First-principles data

- AlWO4 in C2/m, +4.5% shear, axes [100] and [010]: PBEsol (remark: without LO-TO splitting) highest optical phonon frequency at Γ 875 1/cm
- CuBa2 in I4/mmm, same cell size and shape as Ba2Ag: PBEsol electronic DOS in a window of about ±0.2 eV centered on the Fermi energy 0.950 states/eV per atom, avg. Fermi velocity v_F 3.729 10⁵ m/s
- Sn3As2SeS5 in P1, +1% biaxial strain parallel to (010), zero out-of-plane strain: PBEsol calculated VBM–CBM gap 0.0 eV
- AgTaCl6 in R-3: PET-OMAD-S+D3(BJ) (machine-learned potential) mean atomic volume 23 Å³ per atom
- Al5PAsSb3 in Imm2: SevenNet-l3i5+D3(BJ) (machine-learned potential) Voigt–Reuss–Hill shear modulus 24.07 GPa, Young's modulus (Voigt–Reuss–Hill average) 64.35 GPa, Poisson's ratio ν_H in the Hill approximation 0.337, hardness (Vickers, empirical estimate) 3.634 GPa, speed of sound (longitudinal, polycrystalline) 5.016 km/s, speed of sound (shear waves, polycrystal) 2.488 km/s
- tetragonal molybdenum digermanide, uniaxial strain ε = -0.8% along [001]: r2SCAN+D3(BJ) mean atomic volume 15 Å³ per atom; vs measured: unstrained MoGe2 (Pnma): volume 15.65 Å³/atom (diffraction)
- V4WFe in Cmmm: PBEsol frequency of the lowest Γ-point optical mode (negative values denote imaginary frequencies) 180.2 1/cm
- MnPtNi2N in P4/mmm: MACE-MPA-0 (machine-learned potential) mean atomic volume 11 Å³ per atom
- SnCdRbCsCl6 in R3: PET-MAD-S 1.6 (machine-learned potential) mean atomic volume 31 Å³ per atom
- AlScY2S6 in R3: PBEsol Debye temperature (elastic) 348.9 K
- ZnN2F2 in C2/m: LDA electron effective mass m* 0.80 m0
- ZnGaAlS2O2 in C2, +2% biaxial strain in the (001) plane: r2SCAN (remark: without LO-TO splitting) highest optical phonon frequency at Γ 686 1/cm
- GaAlLa2O6 in R-3: PBEsol+SOC calculated smallest direct gap 4.272 eV
- SrCu2O3 in Pmmn: HSE06 mean atomic volume 13 Å³ per atom
- AgNiNb in P6_3/mmc: HSE06 bulk modulus K 177 GPa
- PtMn3 in Pm-3m: SevenNet-l3i5 (machine-learned potential) maximum phonon frequency at Γ (simulation cell) 204.3 1/cm
- SnSrP2O8 in P-3: PBEsol elastic stiffness constant C33 82.13 GPa, elastic stiffness constant C44 32.14 GPa, Poisson's ratio ν_H in the Hill approximation 0.231, speed of sound (longitudinal, polycrystalline) 4.754 km/s, speed of sound (shear waves, polycrystal) 2.811 km/s, Debye temperature (elastic) 397.0 K
- zircon-type hafnium orthosilicate, +3% biaxial strain parallel to (001), zero out-of-plane strain: DSH calculated VBM–CBM gap 8.4 eV; vs measured: unstrained HfSiO4 (amorphous): band gap 6.0 eV
- IrTi2Mg in Fm-3m: PET-OMAD-S (machine-learned potential) bulk modulus K 150 GPa
- dipotassium disulfide in P6_3/mmc: r2SCAN mean atomic volume 30 Å³ per atom
- HfY2MgO6 in R-3: HSEsol Debye temperature (elastic) 487.3 K
- In4CdP4Se in R3m: r2SCAN heat of formation -0.4 eV/atom
- ZnRh2TiLa in I-4m2: PBEsol (remark: without LO-TO splitting) highest optical phonon frequency at Γ 251 1/cm
- ZnAgGe in F-43m: PBEsol electronic DOS in a window of about ±0.2 eV centered on the Fermi energy 0.330 states/eV per atom, avg. Fermi velocity v_F 10.81 10⁵ m/s, direction-averaged Drude plasma frequency 7.566 eV, orientationally averaged ρλ figure of merit 9.719 10⁻¹⁶ Ω m²